Calculated properties

Q: What does DFT (r2SCAN) give for Li3PdPu2Se6 (C2/m)?
A: The states at the Fermi level is 0.13 per eV per atom.

Task: estimate the hybrid DFT (HSE06) result for ZnIn₂Se₄ (R3m).
Answer: theoretical least direct gap 0.73 eV, theoretical band gap with spin-orbit coupling 0.60 eV and theoretical least direct gap with spin-orbit coupling 0.60 eV
In the lab, ZnIn2Se4 (I-4) shows a band gap of 1.82 eV. In the lab, ZnIn2Se4 (alloy, I-42m) shows a smallest direct gap of 1.82 eV.